DFT results

At the LDA level, monoclinic Pt₂Pd₂Si₃Ge (space group Pm) shows a formation enthalpy of -0.6 eV atom⁻¹.
According to GGA-PBE, the (11-20) surface of Na2PtC2 (space group P-3m1) (9.1 Å film) has an ionisation energy of 3.5 eV.
At the GGA-PBEsol level, the (112̄0) facet of rhombohedral Co-Ag compound CoAg (space group R3̄m) (thickness t = 6.7 Å) shows an electron work function of 4.4 eV.
According to PW91, a neutral Ga vacancy (site 2 of 2) in monoclinic indium gallium aluminum nitride (InGa₂Al₃N₆) (space group Cm) (periodic cell with 36 atoms) has a total spin moment per cell of 3 μB and a highest spin moment of any atom of 0.219 μB.
At the GGA-PBE level, the (010) surface of PtSi2C2Sn (space group Imm2) (8.1 Å film) shows a γ_surf of 1.4 J m-2.
At the PBE+D3(BJ) level, trigonal Mo₄Zr₄S₁₅Br (space group P3m1) shows a cell length a of 6.669 Å and a c of 12.19 Å.
At the GGA-PBEsol level, the (001) facet of orthorhombic Ca₃NAs (space group Pnma) (thickness t = 13.3 Å) shows an average nearest-neighbour interatomic distance of 2.463 Å, a film thickness (nucleus to nucleus) of 12.26 Å and a separation of the closest pair of atoms of 2.208 Å.
At the LDA+U level, the (001) facet of orthorhombic titanium dioxide (space group Pnma) (thickness t = 9.0 Å) shows an ionisation energy of 6.6 eV. As measured, TiO2 (P42/mnm) has an ionisation energy of 7.57 eV (single crystal, (001) face, UPS work function plus XPS valence-band edge).